DFT results

- monoclinic Y3La3Ta2O14 (space group C2, monoclinic): MACE-MPA-0 (machine-learned potential) volume 14.6 Å³ per atom
- hexagonal InAlS3 (space group P63/mmc, hexagonal), under biaxial strain of -2% in the (10-10) plane: DFT (PBEsol) volume 20.0 Å³ per atom
- tetragonal Sr4Sb2O (space group I4mm, tetragonal): r2SCAN meta-GGA volume 30.8 Å³ per atom
- trigonal Hf2Sn2S5Se3 (space group P3m1, trigonal): rev-vdW-DF2 volume 23.8 Å³ per atom
- pyrite-type PbO2, +1% axial strain in the [111] direction: r2SCAN meta-GGA volume 13.0 Å³ per atom [experimental value: unstrained PbO2 (P42/mnm): volume = 13.88 Å³/atom (diffraction)]
- orthorhombic CsMg2Pb2As3 (space group Pmmm, orthorhombic): r2SCAN meta-GGA volume 31.6 Å³ per atom
- monoclinic C10H10Br4N2Zn (space group P21/c, monoclinic): HSE06+D3(BJ) volume 13.5 Å³ per atom
- BaPd3Ge (space group Imma): r2SCAN meta-GGA volume 21.8 Å³ per atom
- α-KrF2 (space group I4/mmm), at 2 GPa: DFT-LDA volume 14.8 Å³ per atom
- monoclinic BeAs2 (space group C2/c, monoclinic), pressurized to 12 GPa: HSE06 hybrid DFT volume 16.6 Å³ per atom
- monoclinic PdNiGe2 (space group P21/m, monoclinic), pressurized to 6 GPa: HSE06 hybrid DFT volume 14.1 Å³ per atom
- hexagonal Ta6CuP2 (space group P-62m, hexagonal): DFT (PBEsol) volume 15.5 Å³ per atom
- Mg3Hg4Se7 (space group R3m), R3m order with 29% unlike pairs: SevenNet-0 (machine-learned potential) volume 29.2 Å³ per atom
- Cr3Si-type Mo3Pt, under biaxial strain of -2% in the (001) plane: MS1 volume 14.9 Å³ per atom [experimental value: unstrained Mo3Pt (Pm-3n): volume = 15.50 Å³/atom (diffraction)]
- tetragonal Mg4S2SeTe (space group I-42m, tetragonal): DFT (PBEsol) volume 25.8 Å³ per atom
- LuIn3 (space group Pm-3m): SevenNet-l3i5 (machine-learned potential) volume 24.5 Å³ per atom [experimental value: volume = 23.59 Å³/atom (diffraction)]
- tetragonal CoIn6 (space group P4/mmm, tetragonal), +2% axial strain in the [100] direction: HISS volume 22.8 Å³ per atom
- tetragonal AuAg2S2 (space group I4/mmm, tetragonal): r2SCAN+D3(BJ) volume 20.1 Å³ per atom
- Cu2HgSiO4 (space group Pmn21), -1.5% uniaxial strain along [010]: BEEF-vdW volume 12.7 Å³ per atom
- MoTaS4 (space group Pmmn): rVV10 volume 19.3 Å³ per atom
- orthorhombic Th4N2Bi2SO (space group C222, orthorhombic): MACE-MPA-0 (machine-learned potential) volume 23.1 Å³ per atom
- rhombohedral Hf2MnFe3 (space group R-3m, rhombohedral): r2SCAN meta-GGA volume 14.6 Å³ per atom
- tetragonal Al2NiCu2 (space group I4/mmm, tetragonal): DFT (PBEsol) volume 12.0 Å³ per atom
- tetragonal Mg2CuO2Cl2 (space group I4/mmm, tetragonal): r2SCAN meta-GGA volume 15.5 Å³ per atom
- orthorhombic Cr6FeCoB4 (space group Amm2, orthorhombic), under biaxial strain of +0.8% in the (001) plane: r2SCAN meta-GGA volume 9.0 Å³ per atom
- trigonal In4NAs3 (space group P3m1, trigonal): r2SCAN meta-GGA volume 25.0 Å³ per atom
- Sr2In2Se5 (space group Ima2): r2SCAN meta-GGA volume 29.8 Å³ per atom
- rhombohedral ZnHfO3 (space group R-3, rhombohedral), pressurized to 6 GPa: DFT (PBEsol) volume 11.1 Å³ per atom
- rhombohedral BaGa2GeO6 (space group R-3, rhombohedral), R-3 site ordering, fraction of unlike pairs = 33%: DFT (PBEsol) volume 14.3 Å³ per atom
- triclinic C10H7F2NO3S (space group P-1, triclinic): rVV10 volume 10.9 Å³ per atom
- Rb2Ag2HfTe4 (space group C2/m): PET-OMat-S (machine-learned potential) volume 32.7 Å³ per atom
- Ir8Ge (space group I4/mmm): r2SCAN meta-GGA volume 14.4 Å³ per atom